When Mg3BN3 (space group P4/mmm) (uniaxial strain ε = -2.4% along [110]) is calculated with PBEsol, the energy relative to the unstrained cell is 3.166 meV/atom and the uniaxial stress, positive in tension is -4.018 GPa.

We ran r2SCAN+D3(BJ) on RuNO2F6 (space group Cmmm) (at 4.5 GPa) and found that its volume is 11.2 Å³/atom.

We ran rVV10 on CdI2-type VTe2 (-1.5% biaxial strain parallel to (0001)) and found that its density of states within about 0.2 eV of the Fermi level is 0.877 states/eV per atom, its mean Fermi velocity is 1.910 10⁵ m/s, its spin polarisation near the Fermi level is 59.92 %, its largest spin moment on one atom is 1.256 μB, its energy relative to the unstrained cell is 2.341 meV/atom and its mean in-plane stress, positive in tension is -0.937 GPa.

We ran PBEsol on GaSnLiF6 (space group P312) and found that its elastic Debye temperature is 326.2 K.

We ran r²SCAN on Pt2Ti2GeSi (space group P-4m2) and found that its volume is 17.2 Å³/atom.

In the lab, ZnGeAs2 (I-42d) shows a volume of 22.40 Å³/atom (diffraction). We ran LDA on chalcopyrite ZnGeAs2 (space group I-42d) and found that its volume is 21.8 Å³/atom.

When Co3PdSi4 (space group R3) is calculated with PBEsol, the lowest optical phonon at the zone centre (negative if imaginary) is 141.0 cm⁻¹, the resistivity from phonons at 300 K (in the basal plane) is 31.43 μΩ cm, the resistivity from phonons at 300 K (along c) is 41.74 μΩ cm, the electron-phonon coupling constant λ is 0.317 and the electrons' mean free path at 300 K is 5.180 nm.

When CrCo2Te4 (space group P-42m) is calculated with r2SCAN+rVV10 (remark: not the ground state; doubtful), the lowest optical phonon at the zone centre (negative if imaginary) is -391.6 cm⁻¹.

We ran PET-OMat-S (machine-learned potential) on SrCoO6Br (space group P312) and found that its volume is 12.9 Å³/atom.

Experiment gives unstrained CaF2 (Fm-3m) a band gap of 12.0 eV (approximate value). We ran HSE06 on cubic CaF2 (in the unit cell of CdF2) and found that its calculated band gap is 9.60 eV.

When SnPb2Mg2S5 (space group R3m) (uniaxial strain ε = -1.2% along [0001]) is calculated with MACE-MPA-0 (machine-learned potential), the energy relative to the unstrained cell is 0.727 meV/atom and the uniaxial stress, positive in tension is -0.830 GPa.

We ran PBEsol on NiGe3Se2Te2 (space group Cm) (remark: without LO-TO splitting) and found that its highest zone-center phonon is 172 cm-1.

We ran PBEsol on D022 InPd3 (+2% biaxial strain parallel to (110)) (remark: without LO-TO splitting) and found that its highest zone-center phonon is 196 cm-1.

When Cu2Hf (space group P6/mmm) is calculated with r2SCAN+SOC, the volume is 14.8 Å³/atom.

We ran optB88-vdW on InB3P2As2 (space group Amm2) and found that its formation energy is 0.18 eV/atom.

When GaAl2CuLa (space group I4mm) (-1.5% biaxial strain parallel to (001)) is calculated with r²SCAN, the volume is 19.0 Å³/atom.